## In2Al3As4Sb (space group I-4m2)
PBEsol results
electron effective mass: 0.06 m_e

## monoclinic K$_2$PdHg$_2$Cl$_8$ (space group #12)
r2SCAN results
remark: doubtful
electron effective mass: 1.68 m_e

## C8H6N2O2S4 (space group P-1), at 1.5 GPa
r²SCAN+rVV10 results
electron effective mass: 0.76 m_e

## monoclinic AuTlCl$_4$ (space group #12)
HSE06 results
electron effective mass: 0.88 m_e

## tetragonal ordered Hf$_{0.5}$Ti$_{0.5}$O$_2$ (space group #113)
LDA results
remark: doubtful
electron effective mass: 3.71 m_e

## Si2H4O2SSe (space group Pc), at 1 GPa
optB88-vdW results
remark: doubtful: the k-points may have missed a band edge, or a crossing of bands
electron effective mass: 0.93 m_e

## Li3Ba2SrAsSb2 (space group Amm2)
PBEsol results
electron effective mass: 0.32 m_e

## ZnS (space group P63mc), +2.25% uniaxial strain along [1-100]
r2SCAN results
electron effective mass: 0.19 m_e
measured: unstrained ZnS (F-43m): electron mass 0.2 m_e (infrared cyclotron resonance in pulsed fields)

## rhombohedral CuInHf$_2$O$_6$ (space group #146)
LDA results
electron effective mass: 0.47 m_e

## CaB2Se4 (space group Cccm)
r2SCAN results
electron effective mass: 0.49 m_e

## Zn₂HgBeSe₄ (space group R3m), +3% strain along the [0001] axis, no transverse cell relaxation
r2SCAN results
electron effective mass: 0.10 m_e

## K2Ga2As3 (space group P21/c), +2.25% uniaxial strain along [100]
HSE06 results
electron effective mass: 0.18 m_e

## trigonal Ca$_3$Sc$_3$Si$_2$TaO$_{14}$ (space group #150)
r2SCAN results
remark: doubtful
electron effective mass: 4.78 m_e

## monoclinic C$_2$H$_8$MgN$_2$O$_4$Se$_2$ (space group #14), at 8 GPa
r²SCAN+rVV10 results
electron effective mass: 1.09 m_e

## tetragonal BeMg$_3$Te$_4$ (space group #115)
r2SCAN results
electron effective mass: 0.45 m_e

## tetragonal Au$_2$InAsSe$_4$ (space group #82), on the lattice of Au2GaAsSe4
r2SCAN results
electron effective mass: 0.25 m_e

## trigonal ordered Cs$_{0.5}$K$_{0.5}$Te$_{0.5}$Se$_{0.5}$ (space group #156)
PBEsol+D3(BJ) results
electron effective mass: 0.36 m_e

## WSSe (space group P-6m2), +1% biaxial strain in the (0001) plane, other dimensions held
rev-vdW-DF2 results
electron effective mass: 0.44 m_e

## orthorhombic Ba$_3$ZrTi$_2$O$_9$ (space group #38), -1% biaxial strain in the (001) plane
PBEsol results
electron effective mass: 0.60 m_e

## rhombohedral Rb$_3$K$_2$CuAsP (space group #166), R-3m order with 100% unlike pairs
PBEsol results
electron effective mass: 0.21 m_e

## trigonal BaRhO$_6$I (space group #149)
LDA results
electron effective mass: 1.17 m_e

## CdAl2Se4 (space group I-4), on the lattice of CdAl2S4
PBEsol results
electron effective mass: 0.22 m_e

## monoclinic C$_4$H$_8$Cl$_2$N$_8$Zn (space group #14), at 3 GPa
PBEsol+D3 results
electron effective mass: 2.08 m_e

## triclinic C$_{10}$H$_{14}$O$_4$Pt (space group #2), at 2 GPa
r²SCAN+D3(BJ) results
remark: doubtful: two programs disagree under rVV10
electron effective mass: 2.22 m_e